polar Pca2₁ phase of HfO2 with 6.25 cat.% La and 6.25 cat.% Nb, stress-free, one quasi-random Hf28La2Nb2O64 cell; LDA (remark: not checked against measurements); a-axis lattice constant: 5.203 Å; lattice constant b: 5.017 Å; c lattice parameter: 5.033 Å
HfAs2 [Pnma, orthorhombic], axes b < a < c; r²SCAN; cell parameter a: 6.801 Å; lattice parameter b: 3.696 Å; unit-cell parameter c: 8.975 Å [observed: a = 6.768, b = 3.672, c = 8.934 Å (powder X-ray diffraction, on the paper's own axes)]